When Ruddlesden-Popper Sr₃Cr₂O₇ is calculated with r2SCAN+U+rVV10, the largest site-resolved magnetic moment is 1.64 μB, the net magnetization is 0.00 T and the energy advantage of parallel spin alignment over the best alternative arrangement is -64 meV per magnetic atom.
We ran r2SCAN+U on chromium fluoride (Cr₃F₇) (Cmcm) and found that its theoretical minimum direct band gap is 2.99 eV.
We ran r2SCAN+U on CrWO3 (R32) and found that its total magnetic moment per atom is 0.00 μ_B/atom.
We ran r2SCAN+U on cesium molybdenum fluoride (Cs₂MoF₄) (P4/mmm) and found that its total magnetic moment per atom is 0.00 μ_B/atom.
We ran r2SCAN meta-GGA on SrAlSiH (P3m1) and found that its ion-clamped dielectric constant (r²SCAN) is 11.30.
When KMn₂PS (Cmcm) is calculated with r2SCAN+rVV10, the total magnetic moment per atom is 0.00 μ_B/atom.
We ran r2SCANh on Li3FeO4 (P2/c) and found that its total magnetic moment per atom is 0.00 μ_B/atom.
When potassium tantalum sulfide (KTaS₃) (Cmc2₁) is calculated with HSEsol, the theoretical minimum direct band gap is 1.65 eV, the density ρ is 3.87 g cm⁻³ and the signed distance to the hull of all other phases (positive above) is 26 meV per atom.
When Fe2VS4 (Cc) is calculated with r2SCAN+rVV10, the density ρ is 4.17 g cm⁻³, the signed distance to the hull of all other phases (positive above) is 50 meV per atom and the cohesive energy is 4.63 eV atom⁻¹.
When strontium silver fluoride (SrAgF₄) (I4/mcm) is calculated with r2SCAN meta-GGA, the density ρ is 4.89 g cm⁻³ and the cohesive energy is 4.16 eV atom⁻¹.
When LiNiO2 (C2/m) is calculated with r2SCAN+U+rVV10, the total magnetic moment per atom is 0.25 μ_B/atom.
We ran the RPA on formation and cohesion (on PBEsol's orbitals) on ScNi2 (Fd-3m) and found that its ACFDT-RPA formation energy is -0.49 eV atom⁻¹. Measurements on it find a formation enthalpy of -129 kJ/mol (powder, direct synthesis calorimetry).
When cubic perovskite RbVF₃ is calculated with DFT (PBE), the average volume per atom is 15.1 Å^3/atom. Experimentally, RbVF3 (Pm-3m) has a volume of 14.63 Å³/atom (diffraction).
We ran r2SCAN meta-GGA on cesium sodium thorium fluoride (CsNa₃Th₂F₁₂) (P3) and found that its bulk modulus K is 26 GPa.
When cesium cobalt oxide (CsCoO₂) (Fdd2) is calculated with r2SCAN+U, the theoretical energy band gap is 1.63 eV.
We ran DFT (PBE) on Na3FeF6 (P21/c) and found that its total magnetic moment per atom is 0.00 μ_B/atom.
When vanadium nickel boride (V₂NiB₆) (P6/mmm) is calculated with r2SCAN meta-GGA, the average volume per atom is 7.8 Å^3/atom.
When CrWCl6 (P-62m) (element: W) is calculated with PBEsol+U+V (U and V by linear response), the fundamental gap from Hubbard-corrected PBEsol (PBEsol+U+V) is 1.76 eV.
When strontium silver phosphide (SrAgP) (P6₃/mmc) is calculated with HSE06 hybrid DFT, the formation energy is -0.84 eV atom⁻¹.
We ran r2SCAN meta-GGA on intermetallic Gd₂Mg₃Tl₃ (Cmmm) and found that its formation energy is -0.29 eV atom⁻¹.
We ran r2SCAN meta-GGA on Ta₅Si₃N (P6₃/mcm) and found that its average volume per atom is 14.3 Å^3/atom.
We ran r2SCAN meta-GGA on HfVP (Pnma) and found that its bulk modulus K is 195 GPa.
We ran r2SCAN meta-GGA on MnU₂O₂Se₃ (I4/mmm) and found that its average volume per atom is 19.3 Å^3/atom.
When Sr2CeO4 (Pbam) is calculated with the RPA on formation and cohesion (on PBEsol's orbitals), the ACFDT-RPA formation energy is -3.28 eV atom⁻¹.
We ran r2SCAN meta-GGA on barium yttrium iron oxide (Ba₂YFe₃O₈) (P4/mmm) and found that its average volume per atom is 12.9 Å^3/atom.
We ran HSE06 hybrid DFT on pyrite-type manganese ditelluride (Pa3̄) and found that its theoretical energy band gap is 0.62 eV.
We ran r2SCAN meta-GGA on calcium gallium nitride (Ca₃Ga₂N₄) (C2/c) and found that its theoretical energy band gap is 2.56 eV.
When lithium manganese oxide (Li₄MnO₃) (Cm) is calculated with r2SCAN meta-GGA, the theoretical minimum direct band gap is 2.81 eV.
When (Br₂)(NH₃)₂ (C2/m) is calculated with r2SCAN+D4, the average volume per atom is 12.7 Å^3/atom.
We ran HSE06 hybrid DFT on Y2MnCrO7 (Imma) and found that its formation energy is -2.72 eV atom⁻¹.
We ran r2SCAN+U on magnesium manganese chromium oxide (MgMn₂Cr₂O₈) (Imm2) and found that its density ρ is 4.33 g cm⁻³ and its signed distance to the hull of all other phases (positive above) is 28 meV per atom.
We ran a learned potential, on a structure that the potential relaxed and DFT didn't on lithium bismuth oxide (Li₁₁BiO₈) (C2/m) and found that its volume of the MLFF-optimized structure without DFT optimization is 8.85 Å^3/atom, its energy of formation ΔEf from a machine-learned interatomic potential at the geometry optimized with that potential rather than DFT is -1.936 eV atom⁻¹ and its MLP-predicted formation energy with respect to competing phases for a structure relaxed by the MLP only, without DFT is 13 meV per atom.